hybrid DFT (HSE06) run on LiSnBr3 [Cm] finished: calculated energy gap = 3.15 eV
hybrid DFT (HSE06) run on Ti3Ru2CuSb3 [No. 44] finished: calculated energy gap = 0.96 eV
G0W0 with spin-orbit coupling run on Na5MgSnSb [No. 160] finished: calculated energy gap = 0.51 eV
QSGW run on RhBO3 [No. 167] finished: calculated energy gap = 4.02 eV
hybrid DFT (HSE06) run on zinc-blende CdSe finished: calculated energy gap = 1.49 eV; vs measured: band gap 1.7 eV (sphalerite, 300 K, direct)
hybrid DFT (HSE06) run on Na2BaUOS4 [No. 83] finished: calculated energy gap = 1.61 eV
hybrid DFT (HSE06) run on K2Ga2Al3F13 [C2/m] finished: calculated energy gap = 3.46 eV
DFT (r2SCAN) run on Li2MgSn [No. 225] finished: calculated energy gap = 0.00 eV
r2SCAN+rVV10 run on TiTa6W [Pm-3] finished: calculated energy gap = 0.00 eV
r2SCAN+rVV10 run on ZrTi2O3 [No. 189] finished: calculated energy gap = 0.00 eV
hybrid DFT (HSE06) run on beta-CuGaO2 finished: calculated energy gap = 1.55 eV; vs measured: band gap 1.47 eV (powder, diffuse reflectance absorption edge)
hybrid DFT (HSE06) run on BaB2S4 [No. 125] finished: calculated energy gap = 3.40 eV